Simulation summary

BaFe₂Se₃ [Pnma, #62] was studied in r2SCAN+rVV10, where its crystal cohesive energy equals 4.45 eV/atom.

Within r2SCAN+D4, yttrium orthoaluminate (YAlO₃) [Pnma, #62] is found to have a rigidity modulus μ of the isotropic aggregate of 128 GPa, an orientation-averaged Young's modulus of 319 GPa, a Poisson's ratio of a randomly oriented polycrystal of 0.250, an elastic tensor component C11 of 322 GPa, an elastic tensor component C12 of 139 GPa and an elastic tensor component C13 of 134 GPa.

CsHoZnTe₃ [Cmcm, #63] was studied in optB86b-vdW, where its formation energy equals -1.11 eV/atom.

Y₂Mo₄O₁₅ [P2₁/c, #14] was studied in hybrid DFT (HSE06), where its volume per atom equals 16.2 A^3/atom. In experiments on Y2Mo4O15 (P21/c), the volume is 15.79 Å³/atom (293 K, diffraction).